GW (G0W0@PBE) gives PbFCl-type CaFCl a calculated band gap of 9.04 eV.
optB88-vdW predicts that WZrS₃Se in P3m1, No. 156 has a calculated band gap of 0.00 eV.
mBJ predicts that ordered Ge₀.₁₂₅Si₀.₈₇₅ in R3m, No. 160 ((0001) plane strained biaxially by -4.5%) has a calculated band gap of 0.44 eV.
DFT-LDA gives ordered Sn₀.₅Ge₀.₅Te in Pmn2₁, No. 31 (+1.6% (010) biaxial strain, out-of-plane dimension fixed) (remark: doubtful: the k-points may have missed a band edge, or a crossing of bands) a calculated band gap of 0.44 eV.
DFT (PBEsol) gives CeNiSn in Pnma a calculated band gap of 0.00 eV.
HSEsol gives PbCdSeTe in R3m a calculated band gap of 0.58 eV.
HSE06@PBE gives indium disilicate in C2/m, No. 12 ((100) plane strained biaxially by -3%) a calculated band gap of 4.87 eV.
WC gives ordered Ge₀.₇₅Si₀.₂₅ in P6₃mc, No. 186 (+4.5% shear, axes [0001] and [1-100]) a calculated band gap of 0.00 eV.
Measurements on unstrained BN (cubic, F-43m) find a band gap of 6.4 eV. GFN1-xTB (tight binding) gives c-boron nitride ((001) plane strained biaxially by -1%) a calculated band gap of 9.82 eV.
In experiments on TaV2 (Fd-3m), the band gap is 0 eV (C-15, a metal, no gap). revTPSS gives TaV₂ Laves phase in Fd-3m, No. 227 a calculated band gap of 0.00 eV.
When unstrained CdTe (F-43m) is measured, the band gap is 1.45 eV (bulk). B3LYP gives zincblende cadmium telluride in F-43m, No. 216 ((110) plane strained biaxially by -1%) a calculated band gap of 1.90 eV.
r2SCAN+rVV10 gives ordered Ba₀.₅Sr₀.₅ZnOS in Amm2, No. 38 ((001) plane strained biaxially by -0.75%) a calculated band gap of 2.69 eV.
PW91 predicts that HfSn3O8 in Pmmm (+4.5% biaxial strain in the (010) plane) has a calculated band gap of 0.96 eV.
In experiments on GaSb (F-43m), the band gap is 0.73 eV (zinc blende, 300 K, direct). PBE0 gives zincblende gallium antimonide a calculated band gap of 1.22 eV.
PBE+D3 gives ordered Si₃.₅Ge₁.₅C₂ in Cm, No. 8 ([001] axis strained uniaxially by +3%) a calculated band gap of 0.00 eV.
DFT (PBEsol) gives PbGa2O4 in Cc (+1.5% biaxial strain in the (001) plane, other dimensions held) a calculated band gap of 3.34 eV.
DFT-LDA gives CuFe₄AlSe₈ in F-43m, No. 216 (in the CuCo₄AlSe₈ lattice) a calculated band gap of 0.00 eV.
DFT (PBEsol) predicts that ordered Hf₀.₅Zr₀.₅O₂ in Pc, No. 7 ((001) plane strained biaxially by -0.5%) has a calculated band gap of 3.97 eV.
As measured, SiO2 (phase not stated) has a band gap of 8.95 eV. HSE06@PBE predicts that low cristobalite (silica) has a calculated band gap of 7.41 eV.
DFT (PBEsol) predicts that ordered CdS₀.₂₅Se₀.₂₅Te₀.₅ in Pmm2, No. 25 has a calculated band gap of 0.00 eV.
DFT-LDA predicts that GaAl3P2As2 in Pm (+2.4% uniaxial strain along [001]) has a calculated band gap of 1.07 eV.
DFT (PBE) gives MgSc₂PbO₆ in P-6m2, No. 187 a calculated band gap of 0.95 eV.
WC gives TiTa3C4 in P3m1 a calculated band gap of 0.00 eV.
As measured, SnSSe (alloy, P-3m1) has a band gap of 1.59 eV (nanostructure, diffuse reflectance). DFT-LDA gives SnSSe in P63mc (on the lattice of MoSSe) a calculated band gap of 0.00 eV.